Calculated properties

DFT (PBE) gives CaMgHfGe2 (calcium magnesium hafnium germanide) (Cmmm, orthorhombic) (+2% biaxial strain in the (001) plane) a density of states N(E) averaged over approximately EF ± 0.2 eV of 0.319 states/eV per atom, a total energy per atom referenced to zero strain of 6.780 meV per atom and a direction-averaged in-plane stress σip (positive for tension) of 2.363 GPa. r2SCAN+rVV10 predicts that SnBiSbSe4 (R3m, rhombohedral) (remark: doubtful: it includes the strain energy of another functional's geometry) has a heat of formation of -0.37 eV per atom. DFT (PBEsol) predicts that a sheet of SnPtSe4 (tin platinum selenide) (-2% biaxial strain in its plane) has an E_vac − E_CBM of 4.61 eV. DFT (PBEsol) gives TaP (tantalum monophosphide) (P63/mmc, hexagonal) (at 5 GPa) a computed electronic band gap of 0.00 eV. Experiment gives TaP (I41md) at ambient pressure a band gap of 0 eV (metallic, no gap). DFT (PBEsol) predicts that thortveitite (scandium pyrosilicate) (C2/m, monoclinic) (+2% biaxial strain in the (001) plane) has a distance from silicon to the furthest atom in its first coordination sphere of 1.645 Å and a relative change in the (001) interplanar spacing of -2.036 %. SevenNet-l3i5 (machine-learned potential) predicts that FeCdSb2S2 (Pm, monoclinic) has a lowest ω_opt(Γ) (< 0 if imaginary) of 51.79 cm-1. DFT (PBEsol) predicts that Pb4BeS4Se (Cm, monoclinic) has a heat of formation of -0.52 eV per atom. HSE06@PBE gives SrMgSe2 (strontium magnesium selenide) (R-3m, rhombohedral) a computed minimum vertical band gap of 3.301 eV. DFT (PBE) gives rock-salt scandium monobismuthide (Fm-3m, cubic) a density of states N(E) averaged over approximately EF ± 0.2 eV of 0.195 states/eV per atom and a mean Fermi speed of 6.450 10⁵ m/s. DFT (PBE) gives NaScMn4As4 (sodium scandium manganese arsenide) (C2/m, monoclinic) a density of states N(E) averaged over approximately EF ± 0.2 eV of 0.572 states/eV per atom, a spin polarization ratio near the Fermi energy of -14.14 % and a largest on-site spin moment of 1.974 μB. DFT (r2SCAN) gives Y2Sc5InN8 (Cmmm) (+0.75% shear strain between [010] and [001]) a computed minimum vertical band gap of 0.846 eV. DFT (PBEsol) gives Au3Hg2 (C2/m) a lowest ω_opt(Γ) (< 0 if imaginary) of 68.19 cm-1. DFT (PBE) predicts that Mn2SbCl (P-6m2, hexagonal) has a density of 4.944 g/cm^3, a mean nearest-neighbour distance of 2.776 Å, a unit cell dimension a of 3.998 Å, a c-axis lattice parameter of 6.480 Å and a ⟨dNN⟩ (Sb site, 6-fold coordination) of 2.728 Å. SCAN predicts that Sr2PbSnO6 (strontium lead tin oxide) (C2/m, monoclinic) (+4.5% biaxial strain in the (001) plane) has a computed electronic band gap of 0.78 eV. DFT (PBEsol) gives InAlO3 (indium aluminum oxide) (R3c, rhombohedral) (-1% uniaxial strain along [1-100]) a total energy per atom referenced to zero strain of 0.981 meV per atom and a uniaxial stress (tension positive) of -2.986 GPa. DFT (PBEsol) gives Ba2ZrTiO6 (barium zirconium titanium oxide) (P4/mmm, tetragonal) a computed minimum vertical band gap of 2.377 eV.